{"formula": "Cu3AsS4", "sg": "No. 31", "case": "nitrogen substituting for sulfur (N_S) (site 2 of 3), 1 in 16", "xc": "hybrid DFT (HSE06)", "calculated largest E_g near the Fermi energy [eV]": 1.149, "calculated HOMO-LUMO gap [eV]": 0.000, "observed": "undoped Cu3AsS4 (Pmn21): band gap 1.24 eV"}
{"formula": "Li2CrF6", "sg": "No. 136", "xc": "M05", "remark": "doubtful", "calculated largest E_g near the Fermi energy [eV]": 2.889}
{"formula": "Hf3S5Te", "sg": "No. 157", "case": "neutral fluorine interstitial defect (F_i), 27-atom cell", "xc": "HSE06+D3(BJ)", "calculated largest E_g near the Fermi energy [eV]": 1.506, "calculated HOMO-LUMO gap [eV]": 0.000}
{"formula": "Mg2Pb5Se7", "sg": "No. 2", "xc": "DFT (LDA)", "calculated largest E_g near the Fermi energy [eV]": 0.476, "calculated HOMO-LUMO gap [eV]": 0.476}
{"formula": "beta-GaTe", "case": "platinum substituting for tellurium (Pt_Te), 1 in 16", "xc": "DD-RSH-CAM", "calculated largest E_g near the Fermi energy [eV]": 0.717, "calculated HOMO-LUMO gap [eV]": 0.717, "observed": "GaTe (P63/mmc): smallest direct gap 1.45 eV (film, optical transmission)"}
{"formula": "Te4O9", "sg": "No. 148", "case": "germanium substituting for tellurium (Ge_Te) (6-fold site), 1 in 8", "xc": "HSE12", "remark": "doubtful: the moment doesn't fit the electron count, so bands are partly filled on this k-mesh", "calculated largest E_g near the Fermi energy [eV]": 3.265, "calculated HOMO-LUMO gap [eV]": 0.000, "cell spin magnetic moment [μ_B]": 1, "highest spin magnetic moment among all atomic sites [μ_B]": 0.121}
{"formula": "GaAl5P6", "sg": "No. 146", "case": "neutral aluminum vacancy (V_Al) (site 2 of 3), 48-atom cell", "xc": "hybrid DFT (HSE06)", "calculated largest E_g near the Fermi energy [eV]": 1.493, "calculated HOMO-LUMO gap [eV]": 0.807, "cell spin magnetic moment [μ_B]": 3, "highest spin magnetic moment among all atomic sites [μ_B]": 0.372}
{"formula": "Al2Ti2GeO9", "sg": "No. 12", "case": "nitrogen substituting for oxygen (N_O) (site 1 of 7), 1 in 18", "xc": "DFT (r2SCAN)", "calculated largest E_g near the Fermi energy [eV]": 1.619, "calculated HOMO-LUMO gap [eV]": 1.619}
{"formula": "chalcopyrite AgAlS2", "sg": "I-42d", "xc": "DD-r2SCANH", "calculated largest E_g near the Fermi energy [eV]": 3.790, "calculated HOMO-LUMO gap [eV]": 3.790, "observed": "band gap 3.13 eV (single crystal, room-temperature gap)"}
{"formula": "In3GaP4", "sg": "No. 160", "case": "lead substituting for indium (Pb_In) (site 2 of 6), 1 in 18", "xc": "DFT (r2SCAN)", "calculated largest E_g near the Fermi energy [eV]": 0.592, "calculated HOMO-LUMO gap [eV]": 0.000, "observed": "In0.75Ga0.25P (P63mc): band gap 1.6 eV (nanostructure, 10 K, photoluminescence assigned to band-to-band emission)"}
{"formula": "Mg2ScVO6", "sg": "R3", "case": "neutral Sc vacancy, 40-atom cell", "xc": "hybrid DFT (HSE06)", "calculated largest E_g near the Fermi energy [eV]": 2.319, "calculated HOMO-LUMO gap [eV]": 2.319, "cell spin magnetic moment [μ_B]": 3, "highest spin magnetic moment among all atomic sites [μ_B]": 0.633}
{"formula": "beta-SO3", "sg": "No. 14", "xc": "r2SCAN+rVV10", "calculated largest E_g near the Fermi energy [eV]": 6.431, "calculated HOMO-LUMO gap [eV]": 6.431}